Fe2B (I4/mcm), at 3 GPa; rSCAN; density of states within about 0.2 eV of the Fermi energy: 0.441 states/eV per atom; spin polarisation near the Fermi level: -56.22 %; largest single-site spin moment (m_max): 2.468 Bohr magnetons; vs observed: Fe2B (tetragonal CuAl2-type, I4/mcm) at ambient pressure: ordered moment = 1.9 μB (for Fe)
MnFe4Co2Pd (I4/mmm); rVV10; net magnetic moment μ: 2.17 μ_B/atom